MACE-MPA-0 (machine-learned potential) predicts that CdMn2ZnTe4 (space group Cm) has a volume of 33 Å³/atom.

SevenNet-0 (machine-learned potential) gives Li2NbBiO6 (space group R3, no. 146) ((0001)-plane biaxial strain: -3%) a strain-induced change in total energy of 14.28 meV/atom and a mean in-plane stress σ∥ (positive = tensile) of -6.324 GPa.

PBE gives Sr2AlNbO6 (space group P4/mmm, no. 123) (in the unit cell of Sr2RuNbO6) a calculated lowest direct bandgap of 1.210 eV.

PBEsol predicts that KBMo2O8 (space group P-3m1) (at 1.5 GPa) has an a of 5.271 Å, a unit-cell parameter c of 6.755 Å, a theoretical density of 3.778 g/cm³, a mean distance to the closest neighbouring atom of 1.784 Å and a mean bond length between the B site and its 6 nearest neighbours of 1.676 Å.

MACE-MPA-0 (machine-learned potential) gives KAs4O6I (space group P6/mmm, no. 191) (remark: without LO-TO splitting) a highest phonon wavenumber at q = 0 (without LO–TO splitting) of 732 1/cm.

GW (G0W0 from PBE) predicts that Mo2SSe2Te (space group P3m1, no. 156) ((0001)-plane biaxial strain: -1.5%) (remark: doubtful) has a calculated Eg of 0.5 eV.

r2SCAN predicts that HfPbO4 (space group Cmmm, no. 65) has a calculated Eg of 1.2 eV.

PBE gives a 2D slab of NbMoSe4 a work function of 5.5 eV.

PBE predicts that perovskite BaSnO3 (starting from the Pm-3m structure) has a bulk modulus of 119 GPa. As measured, it has a bulk modulus of 145.87 GPa (cubic, ceramic, 298 K, about 95% dense, derived from measured E and G).

PBEsol gives KNaS (space group Pnma) an εs of 8.

GFN1-xTB (tight binding) predicts that Ti5WC3 (space group Cm, no. 8) has an arithmetic mean of the Voigt and Reuss shear moduli of 84.32 GPa and an E_Hill of 222.9 GPa.

r2SCAN predicts that zinc-blende GeC (space group F-43m, no. 216) has a calculated lowest direct bandgap of 3.688 eV.

PBE+D3(BJ) predicts that NbW3S7Se (space group Cm) (-1% uniaxial strain along [100]) has a calculated Eg of 0.0 eV.

Stillinger-Weber (force field) gives CdZn4Se5 (space group I-4m2) (-3% uniaxial strain along [001], other dimensions held) a strain-induced change in total energy of 6.143 meV/atom and a tension-positive uniaxial stress of -2.824 GPa.

PBE+D3(BJ) predicts that MoWSe4 (space group P-3m1) has a hole conductivity effective mass (directional harmonic mean) of 0.943 m_e.

rev-vdW-DF2 predicts that ordered TiSi0.5Ge0.5 (space group Pmmm, no. 47) ((001)-plane biaxial strain: +1%) has a N(E) within ~0.2 eV of EF of 0.589 states/eV per atom, a strain-induced change in total energy of 1.464 meV/atom and a mean in-plane stress σ∥ (positive = tensile) of 1.478 GPa.

PBE predicts that Sr3SiSe (space group P3m1, no. 156) (at p = 1 GPa) has a conduction-band effective mass of 0.36 m_e.

PBE gives Ba2NBr (space group R-3m, no. 166) a calculated Eg of 1.1 eV.

r2SCAN gives ordered Hf0.8Zr0.2N (space group I4/m, no. 87) ((001)-plane biaxial strain: -1.6%) a volume of 11 Å³/atom.

PBE gives TiO2-II (space group Pbcn, no. 60) an a of 4.584 Å, a b lattice parameter of 5.574 Å, a unit-cell parameter c of 4.933 Å, a theoretical density of 4.208 g/cm³ and a mean distance to the closest neighbouring atom of 1.882 Å. In the lab, it shows a = 4.531, b = 5.501, c = 4.906 Å (powder, on the paper's own axes) and a density of 4.37 g/cm³ (srilankite).

revPBE+D3 predicts that zinc-blende GaN (space group F-43m, no. 216) (+1.6% uniaxial strain parallel to [001]) has a volume of 12 Å³/atom. Experimentally, unstrained GaN (P63mc) has a volume of 11.52 Å³/atom (diffraction).

r2SCAN predicts that La2Ti2O7 (space group Fd-3m, no. 227) (in the unit cell of La2Hf2O7) has a mean distance to the closest neighbouring atom of 2.123 Å and a mean bond length between the Ti site and its 6 nearest neighbours of 2.046 Å.

GFN1-xTB (tight binding) predicts that ordered Ga0.5Al0.5P (space group P3m1, no. 156) (+1.6% strain along [0001], no Poisson relaxation) has a lowest ω_opt(Γ) (< 0 if imaginary) of 84.09 1/cm.

r2SCAN gives CuNbO3 (space group Cc, no. 9) an energy relative to the R-3c phase of -2.93 meV/atom.